DFT results

* BaGa$_{2}$Si$_{4}$ (Fddd): r²SCAN volume 22 Å³/atom
* BBeCN$_{3}$ (P1): rev-vdW-DF2 volume 9 Å³/atom
* V3BC2 (Cmcm): r²SCAN volume 9 Å³/atom
* Sn4O2IBrF2 (Pmna): MS2 volume 21 Å³/atom
* Mg$_{2}$SeTe (P6$_{3}$/mmc): r2SCAN+rVV10 volume 23 Å³/atom
* K2AgAu2 (Imm2): r2SCAN+rVV10 volume 27 Å³/atom
* Nd4Zn12PbSnGe4 (Pm): r²SCAN volume 20 Å³/atom
* FeMnNiSi (F$\bar{4}$3m): r²SCAN volume 11 Å³/atom
* K3Ba2Bi5O15 (R-3m): r2SCAN+rVV10 volume 15 Å³/atom
* Ag$_{2}$O$_{10}$PTi$_{2}$V (P2$_{1}$): r2SCAN+rVV10 volume 12 Å³/atom
* As$_{3}$IrSi$_{3}$ (P1): r²SCAN volume 19 Å³/atom
* Li$_{8}$Na$_{4}$SbSn$_{3}$ (P6$_{3}$mc): r²SCAN volume 22 Å³/atom
* 4H-Si: r²SCAN volume 20 Å³/atom; vs measured: Si (Fd-3m): volume 20.02 Å³/atom (diffraction)
* L10 MnIr (P4/mmm): r²SCAN volume 14 Å³/atom; vs measured: volume 13.53 Å³/atom (diffraction)
* Al$_{7}$N$_{8}$Sc (P3m1): r²SCAN volume 11 Å³/atom
* AlO$_{4}$Tl$_{5}$ (P2$_{1}$/c): r²SCAN volume 22 Å³/atom
* InLuRh$_{2}$ (Fm$\bar{3}$m): r²SCAN volume 17 Å³/atom
* NbO$_{5}$Sb (Cmcm): HSE volume 14 Å³/atom
* CSi (P6cc): r²SCAN volume 13 Å³/atom; vs measured: CSi (R3m): volume 10.33 Å³/atom (diffraction)
* Al$_{6}$Ga$_{6}$LiTb$_{4}$ (Im$\bar{3}$m): r²SCAN volume 19 Å³/atom
* Ag$_{2}$Cr$_{3}$Hf$_{4}$O$_{24}$Si$_{3}$ (R32): r²SCAN volume 15 Å³/atom
* B$_{2}$GeMgO$_{6}$ (R$\bar{3}$): r²SCAN volume 9 Å³/atom
* HgNa$_{2}$S$_{4}$Sn (I$\bar{4}$): r²SCAN volume 27 Å³/atom
* SbF3 (Pm-3m): r²SCAN volume 21 Å³/atom; vs measured: SbF3 (Ama2): volume 16.76 Å³/atom (diffraction)
* MgBeTe2 (I-42d): r²SCAN volume 28 Å³/atom
* CrB-type BMn: r²SCAN volume 8 Å³/atom; vs measured: BMn (Pnma): volume 8.58 Å³/atom (diffraction)
* As$_{4}$FeMn$_{3}$ (P$\bar{3}$m1): r²SCAN volume 17 Å³/atom
* Fe$_{10}$Hf$_{2}$S$_{4}$Sb$_{11}$Sr$_{4}$Ta$_{9}$ (I$\bar{4}$m2): r²SCAN volume 20 Å³/atom
* Cd2AsP (P21/c): HSE volume 23 Å³/atom
* AlN$_{2}$Ti (R$\bar{3}$m): r²SCAN volume 9 Å³/atom
* CuGaSe$_{4}$Zn$_{2}$ (P$\bar{4}$2m): r²SCAN volume 22 Å³/atom
* Mg4NiO5 (P-3m1): r2SCAN+U volume 9 Å³/atom